formula & space group & system & theory & remark & formation energy from the elements [eV per atom] & experiment \\
\hline
Fe₃Co₂Pd₂ & R3m & - & PBEsol & doubtful: it includes the strain energy of another functional's geometry & 0.11 & - \\
CoBiVO₅ & P1̄ & - & PBE+U & - & -1.94 & - \\
AuPtAl₄ & Cccm & - & PET-OMat-S (machine-learned potential) & - & -0.47 & - \\
Sn₂Si₄C₃Ge₃ & P3m1 & - & LDA & doubtful: it includes the strain energy of another functional's geometry & 0.17 & - \\
ordered Na₀.₈Li₀.₂F & R3̄m & - & PBE+D3 & doubtful: it includes the strain energy of another functional's geometry & -2.82 & - \\
Pt₃NiGe₂Si₂ & Pm & - & MACE-MPA-0 (machine-learned potential) & - & -0.53 & - \\
PbZn₄Se₃Te₂ & R3m & - & PBE & doubtful: it includes the strain energy of another functional's geometry & -0.48 & - \\
HfFeCo₃Ni₃ & P4mm & - & PET-OMat-S (machine-learned potential) & - & -0.19 & - \\
Ga5ScN6 & Cm & - & PET-MAD-S 1.6 (machine-learned potential) & - & -0.86 & - \\
ordered WGe₀.₅Si₀.₅O₄ & Cmm2 & - & PBE & - & -1.85 & - \\
aluminum nitride & F4̄3m & - & MACE-MPA-0 (machine-learned potential) & - & -1.45 & AlN (hexagonal, P63mc): formation enthalpy -318 kJ/mol, or -1.648 eV/atom (298 K) \\
Tl4HgVO5 & Cmcm & - & PBE+U & - & -1.18 & - \\
hafnium silicate & P321 & - & LDA & doubtful: it includes the strain energy of another functional's geometry & -3.30 & HfSiO4 (I41/amd): formation enthalpy -2050 kJ/mol (powder, 298 K, drop solution calorimetry) \\
Ge₂SbAlTe₅ & P3m1 & - & PET-OMat-S (machine-learned potential) & doubtful: it includes the strain energy of another functional's geometry & -0.16 & - \\
HfNbAlC & P6̄m2 & P6̄m2 ordering, 0% unlike pairs & MACE-MPA-0 (machine-learned potential) & - & -0.64 & - \\
Ca2OF2 & Cmmm & - & r2SCAN & - & -3.54 & - \\
cubic potassium niobate & - & - & r2SCAN+D3(BJ)-ATM & - & -2.80 & KNbO3 (orthorhombic perovskite, Amm2): formation enthalpy -1336 kJ/mol (powder, 298 K, oxide melt solution calorimetry with thermochemical cycle) \\
PbTa3C2Ge2 & Cmm2 & - & PBEsol & doubtful: it includes the strain energy of another functional's geometry & 0.54 & - \\
SbGaAs₂ & P3m1 & - & LDA & - & 0.06 & - \\
Sc₂GaIn₃N₆ & Cm & - & optB88-vdW & - & -0.64 & - \\
Mn₂CoFe & P4/mmm & - & r2SCAN & doubtful & 0.00 & - \\
Li3AgCl4 & R-3m & - & SevenNet-l3i5+D3(BJ) (machine-learned potential) & - & -1.59 & - \\
Pb₂ZnF₆ & Immm & - & PET-MAD-S 1.6 (machine-learned potential) & doubtful: it includes the strain energy of another functional's geometry & -2.51 & - \\
AgCu₂Al & R3̄m & - & PBE & - & -0.08 & - \\
InAlO3 & R3c & - & PBEsol & - & -2.36 & - \\
ordered Na₀.₅Li₀.₅Ta₀.₅Nb₀.₅O₃ & R3 & - & PBEsol & - & -2.66 & - \\
InNa3O2 & Pmmm & - & MACE-MPA-0 (machine-learned potential) & - & -1.04 & - \\
VPt₃ & Pm3̄m & - & PBEsol & - & -0.45 & VPt3 (I4/mmm): formation enthalpy -110 kJ/mol, or -0.284 eV/atom (direct synthesis calorimetry at 1473 K) \\
NbMnN & I41md & - & PBEsol & - & -0.58 & - \\
TaTi₃Si₃Ge & Pm & - & PBEsol & - & -0.51 & - \\
PbCdSe₂ & R3̄m & - & revPBE & - & -0.56 & - \\
ordered KCd₀.₅Hg₀.₅Cl₃ & P4/mmm & - & WC & doubtful: it includes the strain energy of another functional's geometry & -1.29 & - \\